Task: estimate the DFT-r2SCAN result for GaGe14Bi (F-43m).
Answer: rigidity modulus 45 GPa and Young's modulus 110 GPa

Q: What does r²SCAN+rVV10 give for MgSnSe (Cm)?
A: The magnetization M is 0.00 Bohr magnetons per atom.

Task: estimate the DFT-r2SCAN result for GaRuO3 (P-3m1).
Answer: E_f -1.23 eV atom⁻¹

Task: estimate the r²SCAN+rVV10 result for CuInSn2SiN4 (P21/c).
Answer: E_f -0.29 eV atom⁻¹

Task: estimate the DFT-r2SCAN result for the (1 1 0) Sr4CaFe5O15 surface (P4/m).
Answer: specific surface energy 1.25 J/m2

Q: What does r²SCAN+U+rVV10 give for Cu2NiO3 (P-1)?
A: The ρ_calc is 6.70 g cm⁻³ and the signed distance to the hull of all other phases (positive above) is 25 meV/atom.

Task: estimate the DFT-r2SCAN result for YMn2Al2B (P4/mmm).
Answer: E_f -0.36 eV atom⁻¹

Q: What does derived from G0W0@HSE06 give for PbMgCd4O2(OH)6F4 (Pm) (start: HSE06)?
A: The band gap increase from HSE06 to G0W0 is 1.35 eV.

Q: What does DFT-r2SCAN give for MnAs (R-3m)?
A: The computed VBM–CBM gap is 0.00 eV.
When MnAs (P63/mmc) is measured, the band gap is 0 eV (metallic, no gap).

Q: What does r²SCAN+U give for Y2Cu2O5 (P21/m)?
A: The ρ_calc is 5.14 g cm⁻³ and the signed distance to the hull of all other phases (positive above) is 65 meV/atom.

Q: What does r²SCAN+rVV10 give for Au4S (R-3m)?
A: The volume per atom is 19.9 A^3/atom.

Task: estimate the DFT-r2SCAN result for Lu2Co3Ru (P63/mmc) (no spin).
Answer: rigidity modulus 62.5 GPa and Young's modulus 167 GPa

Q: What does DFT-HSE06 give for VBN2 (R3m)?
A: The computed E_g^dir is 1.88 eV.

Task: estimate the r²SCAN+U result for FeF3 (C2).
Answer: rigidity modulus 28 GPa and Young's modulus 60 GPa

Task: estimate the DFT-r2SCAN result for Mg2NbN3 (Amm2).
Answer: rigidity modulus 27 GPa and Young's modulus 72 GPa

Task: estimate the DFT-r2SCAN result for TaFeAl2 (R3m) (remark: the magnetic order is undecided).
Answer: largest atomic magnetic moment 2.91 μB, volume magnetization μ_0M 0.00 T, magnitude of the spin polarisation P at the Fermi energy 0.00 % and energy gain of the FM state over the most stable alternative spin configuration -56 meV per magnetic atom

Task: estimate the DFT-r2SCAN result for B6P (Pmna).
Answer: rigidity modulus 146 GPa and Young's modulus 342 GPa
In the lab, B6P (R-3m) shows a Young's modulus of 454 GPa (polycrystal, nanoindentation). In the lab, B6P (R-3m) shows a shear modulus of 205 GPa (polycrystal, derived from nanoindentation modulus and X-ray bulk modulus).

Q: What does DFT-PBEsol give for Cu7NiAl8S16 (P-4m2)?
A: The rigidity modulus is 35 GPa and the Young's modulus is 93 GPa.

Q: What does r²SCAN+rVV10 give for CrVTe4 (P21/c)?
A: The magnetization M is 0.86 Bohr magnetons per atom.

Q: What does DFT-r2SCAN give for the (0 0 1) MgBe8C3N2 surface (I-4m2)?
A: The specific surface energy is 2.29 J/m2.

Task: estimate the DFT-r2SCAN result for CaMgMo2N4 (P-3m1).
Answer: K_0 248 GPa

Q: What does r²SCAN+rVV10 give for Li2CdSnTe4 (Pmn21)?
A: The E_f is -0.64 eV atom⁻¹.

Q: What does PBEsol+DMFT at 600 K with a fixed double counting, paramagnetic give for LuScVFe3 (P213)?
A: The DMFT-calculated electronic gap of the paramagnet is 0.0 eV, the ratio of the DMFT effective mass to the band mass is 1.97, the DMFT electronic specific heat coefficient per formula unit is 56.9 mJ/(mol K²), the maximum DMFT instantaneous local moment √⟨m_z²⟩ is 2.05 μB and the largest long-time local moment (z component, paramagnetic DMFT) is 0.91 μB.

Q: What does r²SCAN+U give for MgMnScO4 (C2/c)?
A: The volume per atom is 11.4 A^3/atom.